Compound	Symmetry	System	Method	Result	experiment
Hf2N2Po	C2/c	-	HSEsol	theoretical electronic band gap 1.35 eV	-
Mg4Fe7Cr(SO4)8F8	P-1	-	r2SCAN+U	net magnetic moment μ 0.00 μ_B/atom	-
strontium pyroantimonate	Fd-3m	-	DFT (PBEsol)	volume 13.6 A^3/atom	-
CdMgSb2Sr2Te	R3m	neutral Te-site vacancy, tellurium-rich environment	r2SCAN+rVV10	formation energy E_f 4.62 eV	-
AuRb3Se2	R-3c	-	HSE06 hybrid DFT	theoretical minimum vertical gap between the valence and conduction bands 2.98 eV; theoretical band gap including spin-orbit coupling 2.84 eV	-
NaO3W	Cmcm	-	r2SCAN meta-GGA	volume 11.8 A^3/atom	NaO3W (Pm-3m): volume = 11.41 Å³/atom (diffraction)
MnSiTe3	P-31c	-	r2SCAN meta-GGA	formation enthalpy -0.19 eV/atom	-
Al9Ir2La	I41/amd	-	r2SCAN meta-GGA	net magnetic moment μ 0.00 μ_B/atom	-
Al2MgNb(212) surface	P4/mmm	-	DFT (PBEsol)	work function Φ 4.16 eV	-
AgAl6Ba16NbS40Sb8	Cm	-	HSEsol	formation enthalpy -1.52 eV/atom	-
Mg5Ag4Ga2	Pbam	-	r2SCAN meta-GGA	formation enthalpy -0.14 eV/atom	-
GdGa18B5N24	P1	-	r2SCAN meta-GGA	formation enthalpy -0.64 eV/atom	-
Al16Hf7O40Si	Pmm2	-	r2SCAN0	theoretical electronic band gap 7.80 eV	-
Ir2ScZr	P4/mmm	-	HSEsol	volume 16.7 A^3/atom	-
Cu4Mg3O8Te	R-3m	-	HSE06 hybrid DFT	theoretical band gap including spin-orbit coupling 1.27 eV	-
BaH6KLu	P-6m2	-	HSE06 hybrid DFT	theoretical electronic band gap 3.89 eV	-
CoHfO3	R-3	-	r2SCAN+U	mass density 8.20 g cm⁻³; ΔE vs. competing phases 82 meV atom⁻¹	-
Al6Ba16CuS40Sb8Ta	Cm	-	HSEsol	theoretical band gap including spin-orbit coupling 1.67 eV; mass density 4.26 g cm⁻³; ΔE vs. competing phases 18 meV atom⁻¹	-
niobium pentoxide	Pnma	compare: structure	DFT (PBEsol)	V0 (PBEsol) 13.98 A^3/atom; PBEsol formation enthalpy ΔHf at 0 K -2.671 eV/atom	Nb2O5 (C2/c): volume = 11.91 Å³/atom (diffraction); Nb2O5 (Ta2O5 type): formation enthalpy = -1904 kJ/mol (298 K)
As2Ba2F2MgZn	P-4m2	-	DD-r2SCANH with spin-orbit coupling	theoretical electronic band gap 2.31 eV	-
Ba2BiI	C2/c	-	r2SCAN+rVV10	bulk modulus 24 GPa	-
CuKPtS3	P-31m	-	r2SCAN meta-GGA	net magnetic moment μ 0.00 μ_B/atom	-
O3PdSr	Pnma	-	HSE06 hybrid DFT	theoretical minimum vertical gap between the valence and conduction bands 2.71 eV	-
O8TlV3	P21/m	-	r2SCAN+rVV10	net magnetic moment μ 0.00 μ_B/atom	-